Calculated properties

| Crystal | Space group | System | Theory | Result | experiment |
|---|---|---|---|---|---|
| LuOCl | P4/nmm | no spin | HSE06+D3 | calculated least direct gap 6.66 eV; density 8.05 g/cm³ | - |
| Cs3SbO3 | P213 | - | HSEsol | calculated least direct gap 4.20 eV; calculated band gap with spin-orbit coupling 4.15 eV; density 5.03 g/cm³; energy above competing phases -94 meV/atom | - |
| Ba3Y4O9 | R32, no. 155 | - | DFT (PBE) | calculated least direct gap 3.44 eV | Ba3Y4O9 (R3): band gap 5.59 eV (powder, diffuse reflectance) |
| La(CO3)F | P-62m | - | PBE0 | calculated least direct gap 7.83 eV; density 4.84 g/cm³; energy above competing phases -3 meV/atom | - |
| AgGaSe2 | P3221 | - | HSE06 hybrid DFT | calculated least direct gap 1.65 eV | AgGaSe2 (I-42d): band gap 1.83 eV |
| CdClF | P213, no. 198 | - | HSE06 hybrid DFT | calculated least direct gap 4.58 eV | - |
| KCrO2Cl2 | P-1, no. 2 | - | r2SCAN meta-GGA | calculated least direct gap 1.76 eV | - |
| Cs2Po | Pnma, no. 62 | - | optB86b-vdW | calculated least direct gap 1.38 eV | - |
| FeS | R32, no. 155 | - | r2SCAN meta-GGA | calculated least direct gap 0.94 eV | FeS (P-62c): band gap 0.1 eV (p-type) |
| Li2PdC2 | P-3m1, no. 164 | - | HSE06 hybrid DFT | calculated least direct gap 0.94 eV | - |
| Rb3LaV2O8 | P-3m1, no. 164 | - | HSE06 hybrid DFT | calculated least direct gap 5.12 eV | - |
| ordered Au2Te0.3S0.7 | P1, no. 1 | - | HSEsol | calculated least direct gap 2.69 eV; density 9.52 g/cm³; energy above competing phases 45 meV/atom | - |
| ScBN2 | I-42d, no. 122 | - | r2SCANh | calculated least direct gap 2.30 eV; density 4.08 g/cm³; energy above competing phases 508 meV/atom | - |
| double perovskite Ca2CoTeO6 | - | - | r2SCAN+U | calculated least direct gap 2.86 eV | - |
| BaIn2Te4 | I-42d, no. 122 | - | r2SCAN meta-GGA | calculated least direct gap 1.35 eV | - |
| SrZrN2 | R-3m, no. 166 | - | HSEsol | calculated least direct gap 1.59 eV; density 6.08 g/cm³; energy above competing phases -100 meV/atom | - |
| Cs3Mg2Cl7 | I4/mmm, no. 139 | - | HSE06 hybrid DFT | calculated least direct gap 6.07 eV; density 3.24 g/cm³; energy above competing phases 20 meV/atom | - |
| Ba2GdMoO6 | C2/m, no. 12 | - | r2SCAN+U | calculated least direct gap 0.95 eV | - |
| RuGa2 | Fddd, no. 70 | - | r2SCAN meta-GGA | calculated least direct gap 1.13 eV | - |
| Fe3O4 | C2/m | - | r2SCAN+U | calculated least direct gap 1.78 eV | - |
| Cs2MgSn3Ge | R3m, no. 160 | - | HSE06 hybrid DFT | calculated least direct gap 1.08 eV | - |
| Li2CO3 | C2/m, no. 12 | - | HSE06 hybrid DFT | calculated least direct gap 7.11 eV | Li2CO3 (C2/c): optical gap 7.5 eV (roughly, between 7.1 and 7.6 eV by the onset's assumed shape, at 295 K, by reflection electron energy loss spectroscopy) |
| AgBiSe2 | Pnma, no. 62 | - | HSE06 hybrid DFT | calculated least direct gap 1.64 eV | - |
| NiThI6 | R3 | - | r2SCAN+rVV10 | calculated least direct gap 1.92 eV | - |